## Rb₃ICl₂F₆ (C2/m, monoclinic)
r²SCAN results
mean electronic relative permittivity: 2.109
long-wavelength refractive index (mean over directions): 1.452

## CsRbNa₂Ti₂O₆ (Amm2, orthorhombic)
MACE-MPA-0 (machine-learned potential) results
elastic Debye temperature: 266.9 K

## HfNb5Pd2 (Immm), +2% biaxial strain in the (100) plane
GGA-PBEsol results
lowest optical phonon at the zone centre (negative if imaginary): 45.00 cm⁻¹

## Ga₇N₃Sb₄ (R3, rhombohedral)
LDA results
remark: doubtful: it includes the strain energy of another functional's geometry
formation energy: -0.17 eV per atom

## In₄Al₂NSbAs₄ (Pm, monoclinic)
PET-MAD-S 1.6 (machine-learned potential) results
lowest optical phonon at the zone centre (negative if imaginary): 32.67 cm⁻¹

## Bi₃AsSe₃Te₃ (R3m, rhombohedral)
HSE06+D3(BJ) results
calculated band gap: 0.81 eV

## BaCrNiAs₂ (I-4m2, tetragonal), at 16 GPa
SevenNet-l3i5 (machine-learned potential) results
remark: doubtful: it relaxed to a cell whose proportions differ from the given one's by over 8%; without LO-TO splitting
highest zone-center phonon frequency: 274 cm⁻¹

## MgGa₂HfO₆ (R3, rhombohedral)
GGA-PBEsol results
volume: 10.5 Å³ per atom

## ZrNbMo₄ (P-3m1, trigonal)
HSEsol results
density of states within about 0.2 eV of the Fermi level: 0.548 states/eV per atom
shear modulus (Hill average): 78.81 GPa
Young's modulus (Hill average): 212.2 GPa
elastic constant C11: 357.4 GPa
elastic constant C12: 163.5 GPa
elastic constant C13: 198.7 GPa

## In2AlP2As (P-3m1), on the lattice of In2AlP2Sb
HSE results
density of states within about 0.2 eV of the Fermi level: 0.320 states/eV per atom

## Mg₂Cd₂HgSe₅ (Imm2, orthorhombic)
SevenNet-0 (machine-learned potential) results
formation energy: -0.78 eV per atom

## CsCuAlF₆ (C2, monoclinic)
PBEsol+SOC results
largest spin moment on one atom: 0.713 μB
largest orbital moment on one atom, in size: 0.059 μB

## MgHfN₂ (R-3m, rhombohedral), -1.5% uniaxial strain along [0001]
r²SCAN results
calculated smallest direct gap: 2.791 eV

## LaLuSe₃ (Pnma, orthorhombic)
r²SCAN results
formation energy: -2.24 eV per atom

## Ga₄BP₅ (I-4m2, tetragonal)
GGA-PBEsol results
transverse speed of sound in a polycrystal: 3.864 km/s
elastic Debye temperature: 484.9 K

## Mo2Ag2Cu (I4mm)
EAM (force field) results
remark: doubtful: it relaxed to a cell whose proportions differ from the given one's by over 8%; without LO-TO splitting
highest zone-center phonon frequency: 204 cm⁻¹

## Fr₂BaSrF₆ (Fm-3m, cubic), -2% biaxial strain in the (111) plane
GGA-PBEsol results
remark: doubtful: the cell may not be fully relaxed
volume: 23.1 Å³ per atom

## MgCd2S2Te (P3m1)
GGA-PBEsol results
elastic constant C44: 12.38 GPa
Poisson's ratio (Hill average): 0.360
longitudinal speed of sound in a polycrystal: 3.978 km/s
transverse speed of sound in a polycrystal: 1.859 km/s
elastic Debye temperature: 207.6 K

## Ca2LaN2 (R-3m)
SevenNet-0 (machine-learned potential) results
remark: doubtful: it includes the strain energy of another functional's geometry
formation energy: -1.05 eV per atom

## CuGaSiO₄ (Imma, orthorhombic)
MACE-MPA-0 (machine-learned potential) results
formation energy: -1.78 eV per atom

## Hf₂RhAu₃ (P4mm, tetragonal), -0.5% uniaxial strain along [110]
HISS results
calculated band gap: 0.00 eV

## LaSc2H3At6 (Cm)
HSE06+D3(BJ) results
formation energy: -1.30 eV per atom

## Pb3GeSe4 (P4/mmm)
PET-OMat-S (machine-learned potential) results
lowest optical phonon at the zone centre (negative if imaginary): -121.0 cm⁻¹

## In₅As₂P₃ (R3m, rhombohedral)
HSE results
calculated smallest direct gap: 0.816 eV
expt.: In5As2P3 (alloy, F-43m): band gap = 0.93 eV (film, 4 K, photoluminescence)